Calculated properties

PET-OMat-S (machine-learned potential) predicts that L12 Ni3Fe (Pm-3m) (-4.5% biaxial strain in the (001) plane) has a volume of 10.4 Å^3/atom. In experiments on unstrained Ni3Fe (Pm-3m), the volume is 11.14 Å³/atom (diffraction).